compound	symmetry	case	theory	remark	result	measured
Ga2B3N3As2	No. 8	-	r2SCAN	-	formation energy from the elements -0.10 eV per atom	-
Ag2In	I41/amd	-	PBEsol	-	density of states within about 0.4 eV of the Fermi energy 0.288 states/eV per atom	-
Hf5In	P-62m	-	LDA	-	computed E_gap 0.00 eV	-
ScTeS	No. 63	Cl_Te center, 1/12 substitution	PBEsol	-	ΔE_sub -1.42 eV	-
Pt2Cu3	No. 84	-	MEAM (force field)	-	volume 13.2 A^3/atom	-
Ag2HgGeS2Te2	Fmm2	(110) surface, 15.0 Å film	PBEsol	-	surface energy σ 0.24 J/m^2	-
Ti3Sb	I4/mcm	-	r²SCAN+SOC	-	density of states within about 0.4 eV of the Fermi energy 0.979 states/eV per atom	-
NaTl2AlF6	No. 225	(110) face, slab thickness = 11.7 Å	HSE06	-	computed direct band gap 5.167 eV	-
Ti5Ru6Zn	No. 12	Hf_Ti center (site 2 of 3), 1/10 substitution	optB86b-vdW	doubtful: it includes the strain energy of another functional's geometry	ΔE_sub 0.04 eV	-
Ba9In4	No. 2	neutral V_Ba center (3-fold site), indium-rich, 26 atoms/cell	r²SCAN+SOC	doubtful: it includes the strain energy of another functional's geometry	energy of formation 0.57 eV	-
CsCl-type PdAl	-	Sn_Pd center, 1/16 substitution	r²SCAN-L	doubtful: it includes the strain energy of another functional's geometry	ΔE_sub 3.08 eV	-
EuIr2Si2	No. 139	-	PBEsol	-	cell length a 4.068 Å; length of lattice vector c 10.08 Å; D_calc 11.80 g cm⁻³; mean NN distance 2.542 Å; shortest nearest-neighbor distance 2.393 Å	a = 4.084, c = 10.111 Å (300 K, synchrotron powder diffraction)